{"compound": "LiTaS₃", "space_group": "No. 62", "method": "DFT-PBEsol", "remark": "doubtful: the gap is so narrow that the bands may be inverted", "hole effective mass mh* harmonically averaged over directions [m0]": 0.614}
{"compound": "Pd₃Ni₃Ag₂AuSn₆", "space_group": "No. 146", "system": "+2% (101̄0) biaxial strain, out-of-plane dimension fixed", "method": "HSEsol", "calculated Eg [eV]": 0.00}
{"compound": "YPd4Cu2Cd", "space_group": "R-3m", "method": "PET-OMAD-S (machine-learned potential)", "E_f [eV/atom]": -0.42}
{"compound": "calcium oxide", "system": "-3.6% isotropic strain within the (110) plane", "method": "HSE12", "calculated Eg [eV]": 5.64, "lab value": "unstrained CaO (Fm-3m): band gap = 7.0 eV"}
{"compound": "As2SeOBr2", "space_group": "Pm", "method": "r²SCAN+D3(BJ)", "remark": "doubtful: two programs disagree under rVV10", "hole effective mass mh* harmonically averaged over directions [m0]": 1.153}
{"compound": "ScAlO3 perovskite", "space_group": "Pnma", "method": "DFT-PBEsol", "calculated minimum direct energy gap [eV]": 4.816}
{"compound": "Al4CO4", "space_group": "Cmc21", "method": "GW (G0W0@PBEsol)", "calculated Eg [eV]": 5.79}
{"compound": "LaRuMnSi₂", "space_group": "No. 119", "method": "hybrid DFT (HSE06)", "electronic DOS in a window of about ±0.2 eV centered on the Fermi energy [states/eV per atom]": 0.248, "DOS spin polarization near EF [%]": 21.26, "maximum atom-resolved spin moment [μB]": 3.591}
{"compound": "Zr4Ir4Si3Ge", "space_group": "Pm", "system": "-1.5% uniaxial strain along [100]", "method": "DFT-PBEsol", "mean atomic volume [Å³/atom]": 15.9}
{"compound": "MgHg₄S₃Te₂", "space_group": "No. 160", "method": "DFT (r2SCAN)", "ρ [g cm⁻³]": 6.661, "mean nearest-neighbor separation [angstrom]": 2.628, "lattice parameter a [angstrom]": 4.359, "lattice constant c [angstrom]": 53.56, "mean bond length between the Hg site and its 4 nearest neighbours [angstrom]": 2.660}
{"compound": "La₃NiN₃", "space_group": "No. 123", "method": "DFT-PBEsol", "incompressibility [GPa]": 129}
{"compound": "La₃AuN₃", "space_group": "No. 123", "system": "under uniaxial strain of +0.75% in the [100] direction", "method": "hybrid DFT (HSE06)", "mean atomic volume [Å³/atom]": 18.4}
{"compound": "K₂Zn₂STeSe", "space_group": "No. 8", "system": "using the K₂Cd₂STeSe cell parameters", "method": "DFT-PBEsol", "hole effective mass mh* harmonically averaged over directions [m0]": 0.484}
{"compound": "CaPdBN", "space_group": "P4/nmm", "system": "+3% biaxial strain in the (110) plane", "method": "DFT (r2SCAN)", "⟨σ∥⟩ (tension positive) [GPa]": 7.806}
{"compound": "Cd₂Hg₆S₅Te₃", "space_group": "No. 156", "method": "Stillinger-Weber (force field)", "remark": "without LO-TO splitting", "highest phonon wavenumber at q = 0 (without LO–TO splitting) [cm^-1]": 352}
{"compound": "Pt₄Cu₅Al₃", "space_group": "No. 156", "method": "EAM (force field)", "mean atomic volume [Å³/atom]": 13.1}
{"compound": "wurtzite BeO", "space_group": "P63mc", "method": "HSE06@PBE", "calculated minimum direct energy gap [eV]": 9.507, "lab value": "band gap = 10.6 eV (wurtzite)"}
{"compound": "Zr₂ZnC", "space_group": "No. 194", "method": "DFT-PBEsol", "mean atomic volume [Å³/atom]": 16.6}
{"compound": "BiNi₂F₉", "space_group": "No. 150", "method": "optB88-vdW", "electronic DOS in a window of about ±0.4 eV centered on the Fermi energy [states/eV per atom]": 0.259, "DOS spin polarization near EF [%]": 45.89, "maximum atom-resolved spin moment [μB]": 0.842}
{"compound": "PbBi₂S₄", "space_group": "No. 166", "system": "-2% isotropic strain within the (0001) plane", "method": "evGW@r²SCAN", "calculated Eg [eV]": 1.36}
{"compound": "NaCrSe₂", "space_group": "No. 164", "method": "hybrid DFT (HSE06)", "mean atomic volume [Å³/atom]": 20.8, "lab value": "NaCrSe2 (R-3m): volume = 20.34 Å³/atom (4 K, diffraction)"}
{"compound": "cesium uranyl chloride", "space_group": "No. 12", "method": "M05", "calculated Eg [eV]": 5.01}
{"compound": "Fe₃Pt₄Si", "space_group": "No. 139", "method": "optB86b-vdW", "magnetization M [μB/atom]": 1.18}
{"compound": "Li₃SeH", "space_group": "No. 221", "system": "+1% (111) biaxial strain, out-of-plane dimension fixed", "method": "hybrid DFT (HSE06)", "calculated minimum direct energy gap [eV]": 4.966, "energy relative to the unstrained structure [meV atom⁻¹]": 0.778, "⟨σ∥⟩ (tension positive) [GPa]": 1.143}
{"compound": "Sn₂CdHgS₄", "space_group": "No. 10", "method": "N12", "remark": "doubtful: it includes the strain energy of another functional's geometry", "E_f [eV/atom]": -0.18}
{"compound": "HfZrVSe₆", "space_group": "No. 146", "method": "r²SCAN+D3(BJ)", "mean atomic volume [Å³/atom]": 23.4}
{"compound": "Ag₃AuHg₂O₈", "space_group": "No. 2", "method": "GW (G0W0@HSE06)", "calculated minimum direct energy gap [eV]": 2.302}
{"compound": "Cd₆InSb", "space_group": "No. 139", "method": "DFT-PBEsol", "remark": "doubtful", "lattice constant c [angstrom]": 11.57}
{"compound": "MgFe₂O₃", "space_group": "No. 71", "method": "DFT (r2SCAN)", "magnetization M [μB/atom]": 1.33}
{"compound": "Hf2Mg2C", "space_group": "R-3m", "method": "DFT-PBEsol", "mean atomic volume [Å³/atom]": 19.4}
{"compound": "MnAu4Mg3", "space_group": "I4/mmm", "method": "DFT-PBEsol", "magnetization M [μB/atom]": 0.50}
{"compound": "AuAsTe", "space_group": "No. 15", "method": "HISS", "calculated minimum direct energy gap [eV]": 1.326, "hole effective mass mh* harmonically averaged over directions [m0]": 0.287}